Calculated properties

formula & space group & functional & remark & result & expt. \\
\hline
rhombohedral magnesium hafnate & R-3, no. 148 & HSE06 & - & computed minimum vertical gap between the valence and conduction bands 6.80 eV; ρ 7.25 g cm⁻³; energy relative to competing phases 55 meV atom⁻¹ & - \\
cubic ordered Mg0.25Cd0.75S & P-43m, no. 215 & HSE06 & - & computed minimum vertical gap between the valence and conduction bands 2.70 eV; computed band gap including spin-orbit coupling 2.67 eV & - \\
cubic sodium hexafluoroarsenate & Fm-3m, no. 225 & HSE06 & - & computed minimum vertical gap between the valence and conduction bands 8.11 eV & - \\
stannite CuZn2InSe4 & - & HSE06 & - & computed minimum vertical gap between the valence and conduction bands 1.48 eV & - \\
hexagonal lithium zinc antimonide & P63mc, no. 186 & HSE06 & - & computed minimum vertical gap between the valence and conduction bands 1.06 eV; computed band gap including spin-orbit coupling 0.81 eV & - \\
Bi3ScO6 & Ia-3 & HSE06 & - & computed minimum vertical gap between the valence and conduction bands 3.28 eV & - \\
LaCuNb2O7 & I-4m2 & HSE06 & - & computed minimum vertical gap between the valence and conduction bands 0.95 eV & - \\
orthorhombic holmium orthoferrite & - & HSE06 & 4f levels left out & computed minimum vertical gap between the valence and conduction bands 3.63 eV & band gap = 2.07 eV (orthorhombic GdFeO3-type perovskite, powder, 300 K, UV-Vis-NIR absorption) \\